Compound; Symmetry; System; Method; Remark; Result; measured
Ni₈Cu₂Au; C2/m; -; r2SCAN meta-GGA; -; "electronic DOS in a window of about ±0.4 eV centered on the Fermi energy 1.066 states/eV per atom; spin polarization near the Fermi level -69.48 %; maximum site-projected spin moment 0.735 Bohr magnetons"; -
LaCu₃Ga₄; P4/mmm; neutral H interstitial defect, cell size N_atoms = 32; r2SCAN meta-GGA; -; electronic DOS in a window of about ±0.4 eV centered on the Fermi energy 0.398 states/eV per atom; -
Pb₄SnSe₅(100) surface; C2/m; 18.6-Å-thick slab; GGA-PBEsol; -; γ_surf 0.44 J/m^2; -
Be₃CdZn₂Te₆; P3m1; -; HSEsol; -; "computed maximum bandgap in the neighbourhood of the Fermi energy 2.022 eV; computed E_gap (HOMO-LUMO) 2.022 eV"; -
Sr₂FeO₃(001) surface; Immm; 12.4-Å-thick slab; HISS; doubtful; EA 0.90 eV; -
ordered Cs₂Cd₀.₅Zn₀.₅Pb; C2/m; -; MGGAC; -; "computed maximum bandgap in the neighbourhood of the Fermi energy 0.755 eV; computed E_gap (HOMO-LUMO) 0.755 eV"; -
PtAgBi₂; P3̄m1; substitutional Sb on the Bi site, 1-in-18 replacement; HSE06 hybrid DFT; -; electronic DOS in a window of about ±0.4 eV centered on the Fermi energy 0.307 states/eV per atom; -
BeZn3SeTe3; Cm; (010) surface, 10.3 Å film; vdW-DF3-opt1; doubtful: it includes the strain energy of another functional's geometry; γ_surf 0.38 J/m^2; -
Zn₂ZrGe₂; Cmcm; -; r2SCAN meta-GGA; -; electronic DOS in a window of about ±0.2 eV centered on the Fermi energy 0.276 states/eV per atom; -
ordered Ge₀.₂Si₀.₈; I4̄m2; neutral missing Si atom (site 1 of 5), 50-atom supercell, Si-rich conditions; GGA-PBEsol; doubtful: a label or description may not fit the structure that was computed; formation enthalpy 3.18 eV; -
TaSiP; -; (100) film, about 8 Å thick (on the ordered crystal's own axes); HSE06 hybrid DFT; -; WF 4.78 eV; -
δ-Pd₂Al₃; -; -; MS-B86bl; -; electronic DOS in a window of about ±0.4 eV centered on the Fermi energy 0.235 states/eV per atom; -
HfTaNiSi2; C2/m; (010) surface, 3.8 Å film; GGA-PBEsol; -; γ_surf 2.54 J/m^2; -
Sc₃ZrO₆; P2₁/m; substitutional Br on the O site (site 2 of 6), 1-in-24 replacement; HSE03; -; electronic DOS in a window of about ±0.4 eV centered on the Fermi energy 0.076 states/eV per atom; -
η-Ti₃N₂(112̄0) surface; -; 4.5-Å-thick slab; r2SCAN meta-GGA; -; "nearest-neighbor distance averaged over all atoms 1.954 Å; vertical distance between the film's topmost and bottommost nuclei 2.913 Å; shortest interatomic distance 1.876 Å"; -
ordered LaZn₂Ga₀.₅Al₁.₅; P4̄m2; neutral Ga-on-Zn antisite (site 3 of 3), cell size N_atoms = 30; r2SCAN meta-GGA; -; "mean outward NN displacement Δr around the defect 0.034 Å; maximum host-atom displacement 0.065 Å"; -
Ti₂Pd₂InSb; Fdd2; neutral Pd interstitial, cell size N_atoms = 24; HSE06 hybrid DFT; -; "computed maximum bandgap in the neighbourhood of the Fermi energy 0.363 eV; computed E_gap (HOMO-LUMO) 0.363 eV"; -
IrAsTe; P2₁/c; -; r2SCAN meta-GGA; -; harmonic mean of the directional hole effective masses 0.294 m₀; -
bcc Ta(001) surface; -; 4.9-Å-thick slab; GGA-PBEsol; -; electronic DOS in a window of about ±0.2 eV centered on the Fermi energy 0.779 states/eV per atom; -
CsRb3OBr2; Immm; -; GGA-PBEsol; -; ΔHf -1.49 eV atom⁻¹; -
ordered ZrSiTe₀.₅S₀.₅; P4mm; -; PET-OMat-S (machine-learned potential); -; "elastic modulus C44 39.69 GPa; ν_VRH 0.220; isotropic aggregate VP 5.068 km/s; transverse elastic wave velocity in the polycrystal 3.038 km/s; Debye temperature ΘD from the average sound velocity 368.9 K"; -
ordered Hf₀.₇₅Zr₀.₂₅O₂; C2/m; neutral missing O atom (site 1 of 3), cell size N_atoms = 36; HSE06 hybrid DFT; -; "mean outward NN displacement Δr around the defect -0.011 Å; maximum host-atom displacement 0.057 Å"; -
Au₇In₆Sb₂(101̄0) surface; P3̄m1; 7.9-Å-thick slab; SOGGA; -; WF 4.43 eV; -
Ti₄Co; I4/m; -; MEAM (force field); doubtful: it relaxed to a cell whose proportions differ from the given one's by over 8%; "Voigt–Reuss–Hill shear modulus 42.08 GPa; Hill Young's modulus EH 113.5 GPa; elastic modulus C11 174.7 GPa; elastic modulus C12 85.26 GPa; elastic modulus C13 100.2 GPa; elastic modulus C33 218.7 GPa"; -
Cu₂InBS₄; I4̄; substitutional Sb on the S site, 1-in-20 replacement; r2SCAN meta-GGA; -; "lattice parameter a 5.256 Å; lattice constant c 10.33 Å; ⟨dNN⟩ at the dopant site 2.257 Å; ΔV_atom/V_atom 2.152 %"; -
ZnSe; P4₂/mnm; substitutional P on the Se site, 1-in-16 replacement; HSE06 hybrid DFT; -; computed E_gap (HOMO-LUMO) 0.000 eV; -
monoclinic As₂Se₃; P2₁/c; substitutional Ga on the As site (site 1 of 2), 1-in-16 replacement; r2SCAN+D3(BJ); -; substitution energy -0.41 eV; -
Rb₂NaRhCl₆; P3̄m1; -; PET-OMat-S (machine-learned potential); without LO-TO splitting; ω_max(Γ) 299 cm-1; -
ordered Ta₂W₂.₅Mo₀.₅(110) surface; P4/mmm; 9.0-Å-thick slab; r2SCAN meta-GGA; -; electronic DOS in a window of about ±0.2 eV centered on the Fermi energy 0.670 states/eV per atom; -
Ca₃Mg₇In₄; P1̄; neutral H interstitial defect, cell size N_atoms = 28; r2SCAN meta-GGA; -; maximum host-atom displacement 0.129 Å; -
β-PtO₂; -; substitutional Ge on the Pt site, 1-in-8 replacement; HSE06 hybrid DFT; -; "computed maximum bandgap in the neighbourhood of the Fermi energy 1.889 eV; computed E_gap (HOMO-LUMO) 1.889 eV"; PtO2 (P-3m1): band gap = 1.8 eV (nanostructure, quoted from Jin et al.)
YZnSn; P6₃/mmc; substitutional Ca on the Y site (next to 6 Zn), 1-in-12 replacement; rev-vdW-DF2; doubtful: it includes the strain energy of another functional's geometry; substitution energy 0.36 eV; -